{"formula": "CuPtCo", "sg": "P3m1", "case": "(0001)-plane biaxial strain: -1.6%", "xc": "PBEsol", "average DOS within approximately ±0.2 eV of the Fermi level [states/eV per atom]": 0.875, "⟨v_F⟩ [10⁵ m/s]": 3.882, "spin polarisation of the electronic states near the Fermi level [%]": -62.04, "highest spin magnetic moment among all atomic sites [Bohr magnetons]": 1.737, "strain energy per atom [meV/atom]": 9.906, "average in-plane stress (σ_xx + σ_yy)/2 (tensile > 0) [GPa]": -7.910}
{"formula": "B2 LiF", "case": "at 6 GPa", "xc": "GW (G0W0 from PBE)", "calculated energy gap [eV]": 12.54, "experiment": "LiF (Fm-3m) at ambient pressure: band gap 14.2 eV"}